First-principles data

SevenNet-l3i5 (machine-learned potential) run on tetragonal Mg2 Ni1 (space group #140) finished: bulk modulus = 72 GPa
PET-OMat-S (machine-learned potential) run on orthorhombic Al1 Ga1 In1 P3 (space group #25) finished: bulk modulus = 71 GPa
PBEsol run on orthorhombic ordered Sn0.5Si0.5O2 (space group #17) finished: bulk modulus = 27 GPa
PBEsol run on monoclinic N3 Ta1 W2 (space group #8) finished: bulk modulus = 390 GPa
HSE06 run on La2Pt2Hg (space group Immm) finished: bulk modulus = 90 GPa
LDA run on hcp Sr finished: bulk modulus = 13 GPa; vs experiment: Sr (Fm-3m): bulk modulus = 12.4 GPa (quoted experiment)
PBEsol run on monoclinic Cd1 Cu2 Se2 Si1 Te2 (space group #5) finished: bulk modulus = 62 GPa
MACE-MPA-0 (machine-learned potential) run on orthorhombic Ir2 Mo1 Ni2 W3 (space group #42) finished: bulk modulus = 305 GPa